Computed values

AlBP₂ (Pmc2₁) / HSE06 / theoretical direct band gap 1.387 eV
KAgO₂ (C2/c) / HSEsol+SOC / theoretical direct band gap 3.375 eV
InGaAl₂P₄ (Amm2) / DD-RSH-CAM / theoretical direct band gap 2.208 eV
YAgTe₂ (Pmm2) / HSE06 / theoretical direct band gap 1.166 eV
TiSi₃C₄ (P3m1) / HSE06 / theoretical direct band gap 2.168 eV
AuC₄N₃ (Ima2) / sX-LDA / theoretical direct band gap 4.325 eV
Ag₂ZnSiTe₄ (I4̄) / GW (G0W0 from r2SCAN) / theoretical direct band gap 1.593 eV
CdHgS₂ (I4̄2d) / HSE06 / theoretical direct band gap 1.233 eV
scheelite CaWO₄, under biaxial strain of -0.75% in the (001) plane / HSE06 / theoretical direct band gap 5.710 eV
MgCd₂Zn₂S₅ (Imm2) / PBEsol / theoretical direct band gap 1.620 eV
AgC₂N₃ (Pnma), under biaxial strain of +1% in the (001) plane / PBEsol / theoretical direct band gap 3.554 eV
CsRbSn₂F₆ (Amm2) / GW (G0W0 from r2SCAN) / theoretical direct band gap 4.491 eV
BSe (R3̄m), under biaxial strain of +1% in the (0001) plane / HSE06+D3(BJ) / theoretical direct band gap 3.851 eV
rock-salt GaN (Fm-3m), +2% uniaxial strain along [001] / HSE06 / theoretical direct band gap 3.842 eV; vs experiment: unstrained GaN (P63mc): band gap 3.42 eV (direct)
MgCdZn2Te4 (Amm2) / HSE06 / theoretical direct band gap 2.086 eV
HgGa₄P₄Se (R3m), +1.5% biaxial strain parallel to (0001), zero out-of-plane strain / HSE06 / theoretical direct band gap 1.524 eV / strain energy 5.567 meV atom⁻¹ / average of the two in-plane principal stresses (tension taken as positive) 2.629 GPa
palmierite-type Sr₃V₂O₈ / HSE06 / theoretical direct band gap 5.476 eV; vs experiment: optical gap 3.85 eV (rhombohedral, fundamental absorption boundary, optical absorption)
AgCa2GaSe4 (I-42m) / PBE0 / theoretical direct band gap 3.261 eV
rhombohedral ScCuO₂, [0001] axis strained uniaxially by -1.2% / PBEsol / theoretical direct band gap 2.229 eV; vs experiment: unstrained ScCuO2 (3-layer polytype, R-3m): optical gap 3.88 eV (powder, UV-vis absorption spectra)
SrCu2O2 (I41/amd) / PBEsol+D3(BJ) / theoretical direct band gap 1.763 eV; vs experiment: band gap 3.3 eV
Sc2GaN3 (P-3m1), +0.5% biaxial strain in the (0001) plane / PBE0-1/3 / theoretical direct band gap 4.607 eV
Ca₂HgZnSe₄ (R3m) / DD-r2SCANH / theoretical direct band gap 1.877 eV
Cd₂BiSbO₆ (R3̄) / HISS / theoretical direct band gap 3.790 eV
HfSi2GeO8 (Cmm2), at 4.5 GPa / r²SCAN / theoretical direct band gap 3.561 eV
CaTl₂I₄ (C2/m), [010] axis strained uniaxially by -1.2% / evGW0@PBEsol / theoretical direct band gap 4.090 eV
CaO, under 8 GPa / HSE06 / theoretical direct band gap 5.701 eV; vs experiment: CaO (NaCl type, Fm-3m) at ambient pressure: smallest direct gap 6.88 eV (single crystal, 2 K, direct gap at X point)
Sc2CF2 (P-3m1) / HISS / theoretical direct band gap 2.811 eV
Al₂O₃ (R3m) / DD-RSH-CAM / theoretical direct band gap 7.971 eV; vs experiment: Al2O3 (α, R-3c): band gap 8.7 eV (single crystal)
NaIO3 (R3m) / evGW0@r2SCAN / theoretical direct band gap 4.568 eV
Sc₂InAlN₄ (R3̄m) / PBEsol / theoretical direct band gap 2.044 eV
AgCuGa₂Te₃S (Cm), under biaxial strain of +3% in the (001) plane / HSE06 / theoretical direct band gap 0.447 eV
BeCu₂Cl₄ (I4̄2m), under 16 GPa / HSE03 / theoretical direct band gap 4.290 eV